Simulation summary

InAg in C2/m, monoclinic; DFT (PBEsol); density of states N(E) averaged over approximately E$_F$ ± 0.2 eV: 0.318 states/eV per atom; avg. Fermi velocity v$_F$: 12.13 10⁵ m/s
AlB2-type magnesium diboride, +4.5% uniaxial strain along [1-100], other dimensions held; DFT (PBE) (remark: without LO-TO splitting); maximum zone-center phonon frequency (no LO-TO splitting): 675 cm-1
WSeTe, sheet, +3% uniaxial strain along a shortest lattice vector; r2SCAN meta-GGA; density of states N(E) averaged over approximately E$_F$ ± 0.2 eV: 0.154 states/eV per atom
Hg$_2$AsI in R3m, rhombohedral, on the lattice of Cd2AsI; DFT (PBE); density of states N(E) averaged over approximately E$_F$ ± 0.2 eV: 0.087 states/eV per atom
AlTb$_3$ in Pm$\bar{3}$m, cubic, -2% uniaxial strain along [111]; DFT (PBE); total magnetic moment per atom: 4.46 μ_B/atom
Zn$_3$HgS$_2$Se$_2$ in Amm2, orthorhombic, +1% biaxial strain in the (010) plane; DFT (PBEsol); lattice parameter a: 4.014 Å; unit cell dimension b: 7.859 Å; unit-cell edge length c: 11.39 Å; D$_{calc}$: 5.722 g/cm³; average distance from each atom to its closest neighbor: 2.395 Å; smallest first-neighbour distance of selenium: 2.448 Å
Ag$_5$Ir$_5$YNa in Cmm2, orthorhombic, at 9 GPa; MACE-MPA-0 (machine-learned potential); average volume per atom: 18.0 Å³ per atom
K2NaYF6 in Fm-3m; HSE06@PBE; computed VBM–CBM gap: 8.42 eV
A-type yttrium(III) oxide in P$\bar{3}$m1, trigonal; PET-OMat-S (machine-learned potential); Voigt–Reuss–Hill shear modulus: 40.54 GPa; E$_{Hill}$: 111.0 GPa; elastic constant C$_{11}$: 242.3 GPa; elastic constant C$_{12}$: 138.9 GPa; elastic constant C$_{13}$: 98.13 GPa; elastic constant C$_{33}$: 163.3 GPa; vs experiment: Y2O3 (Ia-3): shear modulus = 67 GPa, Young's modulus = 170 GPa (ceramic)
InBr (indium monobromide) in Pm$\bar{3}$m, cubic; DFT (PBE); average volume per atom: 32.1 Å³ per atom; vs experiment: InBr (Cmcm): volume = 32.67 Å³/atom (diffraction)
TlCu$_2$Se$_2$O$_{10}$ in C2/m, monoclinic, -1.5% biaxial strain in the (001) plane; SevenNet-0 (machine-learned potential) (remark: doubtful: it relaxed to a cell whose proportions differ from the given one's by over 8%); average volume per atom: 16.8 Å³ per atom
Ag2CuIn in P3m1, at 2 GPa; r2SCAN meta-GGA; density of states N(E) averaged over approximately E$_F$ ± 0.4 eV: 0.285 states/eV per atom